{"formula": "kagome Sn6Mn6Lu", "sg": "P6/mmm", "case": "+1% biaxial strain in the (0001) plane", "xc": "WC", "electronic DOS in a window of about ±0.4 eV centered on the Fermi energy [states/eV per atom]": 0.618, "spin polarisation in the vicinity of the Fermi level [%]": -16.40, "largest local spin magnetic moment μ_spin [Bohr magnetons]": 2.372, "experiment": "unstrained Sn6Mn6Lu (P6/mmm): ordered moment 2.15 μB (for Mn, roughly, at 2 K, by neutron diffraction)"}
{"formula": "VMoS2Se2", "sg": "P3m1", "xc": "optB88-vdW", "electronic DOS in a window of about ±0.4 eV centered on the Fermi energy [states/eV per atom]": 0.305, "spin polarisation in the vicinity of the Fermi level [%]": -22.28, "largest local spin magnetic moment μ_spin [Bohr magnetons]": 0.864}
{"formula": "Al6NiCu2Ru3", "sg": "Cmmm", "xc": "PBEsol", "electronic DOS in a window of about ±0.4 eV centered on the Fermi energy [states/eV per atom]": 0.300}
{"formula": "ordered PbMnP0.25As0.75", "sg": "Pmm2", "case": "on the lattice of Na4Mn4PAs3", "xc": "PBE", "electronic DOS in a window of about ±0.4 eV centered on the Fermi energy [states/eV per atom]": 0.795, "spin polarisation in the vicinity of the Fermi level [%]": -1.03, "largest local spin magnetic moment μ_spin [Bohr magnetons]": 2.535}
{"formula": "Al2NP", "sg": "Amm2", "xc": "vdW-DF-C09", "electronic DOS in a window of about ±0.4 eV centered on the Fermi energy [states/eV per atom]": 0.056}
{"formula": "Al2Pt3Co3", "sg": "Fmmm", "case": "no spin", "xc": "LDA", "electronic DOS in a window of about ±0.4 eV centered on the Fermi energy [states/eV per atom]": 1.314}
{"formula": "Si5C7", "sg": "Amm2", "case": "at 1.5 GPa", "xc": "rev-vdW-DF2", "electronic DOS in a window of about ±0.4 eV centered on the Fermi energy [states/eV per atom]": 0.236}
{"formula": "Pt2PdTe3", "sg": "Cmc2_1", "case": "+2% biaxial strain in the (001) plane, other dimensions held", "xc": "revPBE", "electronic DOS in a window of about ±0.4 eV centered on the Fermi energy [states/eV per atom]": 0.587}